Simulation summary

1. CuGaTe2 (space group R-3m): GGA-PBE volume per atom 23.0 Å3/atom
2. InScAlN3 (space group Cm): GGA-PBEsol volume per atom 13.3 Å3/atom
3. Cu2Al3 (space group P-3m1): GGA-PBEsol volume per atom 14.4 Å3/atom
4. ordered LiTa0.25Nb0.75O3 (space group R3): MACE-MPA-0+D3(BJ) (machine-learned potential) volume per atom 10.7 Å3/atom
5. ordered Ba0.5Sr0.5Te2O6 (space group Amm2): r2SCAN meta-GGA volume per atom 14.4 Å3/atom
6. dialuminum trisulfide (space group R-3c): GGA-PBEsol volume per atom 17.1 Å3/atom
7. defect stannite HgIn2Te4: GGA-PBEsol volume per atom 34.2 Å3/atom [measured: HgIn2Te4 (I-4): volume 33.81 Å³/atom (diffraction)]
8. AgIn (space group P-6m2): DFT-LDA volume per atom 19.3 Å3/atom